Calculated properties

Within GGA-PBEsol, layered cesium antimony iodide is found to have a formation enthalpy of -1.3 eV/atom.
The (001) surface plane of Sr2CuO3 (distrontium cuprate) (Immm, no. 71) (18.8-Å-thick slab) was studied in optB86b-vdW (remark: doubtful), where its N(E) within ~0.2 eV of EF equals 0.115 states/eV per atom.
YTaO4 (yttrium tantalate) (P2_1, no. 4) was studied in SevenNet-0 (machine-learned potential), where its formation enthalpy equals -3.2 eV/atom. Experimentally, YTaO4 (M' monoclinic, P2/c) has a formation enthalpy of -2067 kJ/mol (powder, 298 K, oxide melt solution calorimetry with literature oxide enthalpies).
a (11-20)-oriented ZrSiC2 surface (R3m, no. 160) (9.9-Å-thick slab) was studied in DFT-LDA, where its calculated lowest direct bandgap equals 0.859 eV.
Within GGA-PBEsol, Os2Ru2GeSn3 (P1, no. 1) is found to have a volume of 16 Å³/atom.
Within PBE+D3, the point defect V_Si[0] (site 1 of 2) in SnGeSi2O8 (Imm2, no. 44) (supercell size: 36 atoms) (remark: doubtful: the moment doesn't fit the electron count, so bands are partly filled on this k-mesh) is found to have a net spin magnetisation per cell of 3.778 μ_B and a largest local spin magnetic moment μ_spin of 0.447 μ_B.
Within r²SCAN, a (100)-oriented CoNi2Si6 surface (Immm, no. 71) (5.7-Å-thick slab) is found to have a work function Φ of 5.0 eV.
The (001) surface of Mg3Zn2O5 (Immm) (15.1 Å film) was studied in PBE0@PBE, where its calculated lowest direct bandgap equals 3.622 eV.
Within r²SCAN, the point defect Ir_i[0] in hcp iridium (supercell size: 36 atoms) is found to have a maximum change in position of a host atom of 1.111 Å.
The (101) surface of Cd (I4/mmm) (13.9 Å film) was studied in DFT-LDA (remark: doubtful: it includes the strain energy of another functional's geometry), where its surface energy σ equals 1.0 J/m^2. When Cd (phase not stated) is measured, the mean surface energy is 0.67 J/m² (573 K).
a (010)-oriented HfZrTiN3 surface (Imm2, no. 44) (6.7-Å-thick slab) was studied in GGA-PBEsol (remark: doubtful: it includes the strain energy of another functional's geometry), where its surface energy σ equals 1.6 J/m^2.
Within PET-MAD-S 1.6 (machine-learned potential), the point defect C_i[0] in Ga4C3 (R-3m, no. 166) (28-atom supercell, Ga-rich conditions) is found to have an energy of formation of 2.6 eV.